LaCuSn [P63mc] was studied in r2SCAN (remark: doubtful: this method may have relaxed the cell to another structure than the given one), where its bulk modulus equals 71 GPa.
zinc-blende InSb [F-43m] (-1.2% uniaxial strain along [001]) was studied in BEEF-vdW, where its energy relative to the unstrained cell equals 0.453 meV/atom and its uniaxial stress, positive in tension equals -0.347 GPa.
Within rev-vdW-DF2, silicon carbide [P6̄m2] (-1% [0001] uniaxial strain) is found to have a volume of 13.7 Å³ per atom. Experiment gives unstrained SiC (R3m) a volume of 10.33 Å³/atom (diffraction).
Cs₄Sn₃PbSb₄ [P3m1] ((101̄0)-plane biaxial strain: -0.8%) was studied in HSE06, where its lattice constant c equals 7.008 Å, its density equals 5.263 g/cm³, its mean distance to the nearest neighbour equals 3.214 Å, its shortest distance from Pb to its first shell of neighbours equals 3.001 Å, its longest distance from Pb to its first shell of neighbours equals 3.014 Å and its strain normal to the (10-10) plane equals 0.606 %.
Within PBEsol, Ru2SiP [P4/mmm] is found to have a lowest optical phonon at the zone centre (negative if imaginary) of 131.6 cm⁻¹, a resistivity from phonons at 300 K (in the basal plane) of 18.46 μΩ cm, a resistivity from phonons at 300 K (along c) of 24.53 μΩ cm, an electron-phonon coupling constant λ of 0.875 and an electrons' mean free path at 300 K of 6.553 nm.
Within PBEsol, Ge2C3 [C2/m] is found to have a formation energy of 0.94 eV per atom.
Ca₄BiTe₂Br [I4/mmm] was studied in r2SCAN+D4, where its lowest optical phonon at the zone centre (negative if imaginary) equals 53.20 cm⁻¹, its mean electronic relative permittivity equals 6.422 and its long-wavelength refractive index (mean over directions) equals 2.534.
Pt2GeSi [Pmn21] (on the lattice of Ni2GeSi) was studied in r2SCAN, where its electron-phonon coupling constant λ equals 0.298 and its electrons' mean free path at 300 K equals 13.52 nm.
Within r2SCAN, Nb₄Co [I4/m] (at the lattice parameters of Nb₄Rh) (remark: without LO-TO splitting) is found to have a highest zone-center phonon of 240 cm⁻¹.
YAs2P [Pm] was studied in HSE06 (remark: doubtful), where its calculated band gap equals 0.32 eV.
Hf₃Pt₂Au [P4/mmm] was studied in OFR2, where its calculated band gap equals 0.00 eV.
Within SevenNet-l3i5 (machine-learned potential), TiAg3 [P63/mmc] is found to have a shear modulus (Hill average) of 25.44 GPa, a Young's modulus (Hill average) of 70.58 GPa, an elastic constant C11 of 133.3 GPa, an elastic constant C12 of 94.52 GPa, an elastic constant C13 of 77.82 GPa and an elastic constant C33 of 172.7 GPa.